When Ag6InBr12 in R-3 is calculated with r²SCAN+rVV10, the bulk modulus B is 29 GPa. Measurements on Sb2Se3 (Pnma) find a bulk modulus of 30 GPa (powder, pressure-volume equation of state). We ran r²SCAN+rVV10 on orthorhombic Sb2Se3 in Pnma and found that its bulk modulus B is 27 GPa. When Ba(OH)Br in Pnma is calculated with r2SCAN, the bulk modulus B is 25 GPa. When SrMg6Si2 in P4/mmm is calculated with r2SCAN, the bulk modulus B is 48 GPa. When CsSb(SO4)2 in P212121 is calculated with r2SCAN, the bulk modulus B is 22 GPa. We ran r²SCAN+U on Mn2FeWO6 in P1 and found that its bulk modulus B is 149 GPa. We ran r2SCAN on AlCr2S4 in Fd-3m and found that its bulk modulus B is 89 GPa. When Sc4GaTeSe2 in P2/m is calculated with r2SCAN, the bulk modulus B is 74 GPa. We ran r2SCAN on Zr6IrGe2 in P-62m and found that its bulk modulus B is 128 GPa. When Pd4Pt5Cu in P4/mmm is calculated with r2SCAN, the bulk modulus B is 223 GPa. When Bi17W3O34 in P1 is calculated with r²SCAN+U, the bulk modulus B is 51 GPa. We ran r2SCAN on SrIrSi in P213 and found that its bulk modulus B is 92 GPa. We ran r2SCAN on La3Cu2Zn4 in C2/m and found that its bulk modulus B is 63 GPa. When LaSc2O2N in P-3m1 is calculated with r2SCAN, the bulk modulus B is 170 GPa. We ran r2SCAN on YFe2SiP in I4mm and found that its bulk modulus B is 118 GPa. We ran r2SCAN on BaBPO5 in P3221 and found that its bulk modulus B is 89 GPa.